HSE06@PBE run on α-quartz silicon(IV) oxide, (0001) face, 9.1 Å thick film finished: calculated direct band gap = 5.682 eV; vs measured: bulk SiO2 (P42/mnm): optical gap 8.75 eV (single crystal, 290 K, optical absorption threshold)
HSE06 hybrid DFT run on ordered Hf0.5Ti0.5O2, film, in (100) orientation,, ~8 Å thick finished: calculated direct band gap = 4.956 eV
HSEsol run on rock-salt strontium monosulfide (space group Fm-3m, no. 225), (001) face, 8.9 Å thick film finished: calculated direct band gap = 3.354 eV; vs measured: bulk SrS (NaCl structure, Fm-3m): smallest direct gap 4.83 eV (2 K, at X)
HSE06@PBE run on zinc-blende cadmium(II) selenide (space group F-43m, no. 216), (110) face, 8.6 Å thick film finished: calculated direct band gap = 2.150 eV; vs measured: bulk CdSe (sphalerite, F-43m): band gap 1.7 eV (300 K, direct)
DFT (PBEsol) run on galena (PbS) (space group Fm-3m), (001) surface, 11.8 Å film finished: calculated direct band gap = 1.160 eV; vs measured: bulk PbS (rocksalt, Fm-3m): smallest direct gap 0.41 eV (300 K, direct)
HSE06@PBE run on Cd2ZnS2Se (space group I-4m2, no. 119) finished: calculated direct band gap = 1.902 eV
PBE0@PBE run on KSbS2 (space group C2/c, no. 15), (001) face, 5.8 Å thick film finished: calculated direct band gap = 2.895 eV; vs measured: bulk KSbS2 (C2/c): band gap 1.67 eV (polycrystal, 300 K, database entry flagged as not calculated)
HSE03 run on LaCuOSe (lanthanum copper oxyselenide) (space group P4/nmm, no. 129), (100) face, 4.0 Å thick film finished: calculated direct band gap = 1.901 eV; vs measured: bulk LaCuOSe (P4/nmm): band gap 2.8 eV (direct)
HSE06 hybrid DFT run on GeSi3 (space group P21/m), (010) surface, 7.8 Å film, hydrogen-capped finished: calculated direct band gap = 2.689 eV
PBE+D4 run on ordered Cs0.5Rb0.5O (space group Imm2, no. 44), (100) face, 10.5 Å thick film finished: calculated direct band gap = 0.840 eV
PBE+D4 run on BAlN2 (space group P3m1), (11-20) surface, 5.7 Å film finished: calculated direct band gap = 2.332 eV
PBE0@PBE run on CdZn2Te3 (space group P3m1, no. 156), (11-20) face, 6.5 Å thick film finished: calculated direct band gap = 3.264 eV
HSE06@PBE run on cubic gallium monoarsenide, (110) face, 18.4 Å thick film finished: calculated direct band gap = 1.514 eV; vs measured: bulk GaAs (F-43m): band gap 1.43 eV (bulk)
DFT (PBE) run on YAl3N4 (space group C2/m), (100) surface, 4.9 Å film (remark: doubtful: the gap is so narrow that the bands may be crossed or inverted) finished: calculated direct band gap = 0.127 eV
HSE06 hybrid DFT run on PdF4 (palladium(IV) fluoride) (space group I41md, no. 109) finished: calculated direct band gap = 2.862 eV
SCAN run on anatase-type ZrO2 (space group I41/amd) finished: calculated direct band gap = 4.638 eV; vs measured: ZrO2 (monoclinic, P21/c): smallest direct gap 5.3 eV (electron energy loss spectroscopy)
HSE06@PBE run on clausthalite (lead monoselenide), (110) face, 13.1 Å thick film finished: calculated direct band gap = 1.166 eV; vs measured: bulk PbSe (rocksalt, Fm-3m): smallest direct gap 0.29 eV (300 K, direct)
HSE06 hybrid DFT run on InGa3AlP5 (space group R3m, no. 160) finished: calculated direct band gap = 2.049 eV
r2SCAN meta-GGA run on Sc4InN5 (space group I4/mmm), (110) surface, 6.8 Å film finished: calculated direct band gap = 1.373 eV
HSE06@PBE run on P-aurous bromide, 2D sheet, 3 monolayers finished: calculated direct band gap = 2.538 eV
r2SCAN+D3(BJ) run on Mg2CaCl6 (space group C2/m, no. 12), 2D sheet, 2 monolayers finished: calculated direct band gap = 6.077 eV
HSE06 hybrid DFT run on CaCd2As2 (space group P-3m1, no. 164) finished: calculated direct band gap = 1.123 eV
HSE06@PBE run on Mg2SnSiN4 (space group I-4) finished: calculated direct band gap = 3.516 eV
HSE06@PBE run on ordered Mg0.5Zn0.5O, film, in (001) orientation,, roughly 9 Å in thickness, a {100} face of the cubic parent, outermost zinc substituted with tin finished: calculated direct band gap = 3.697 eV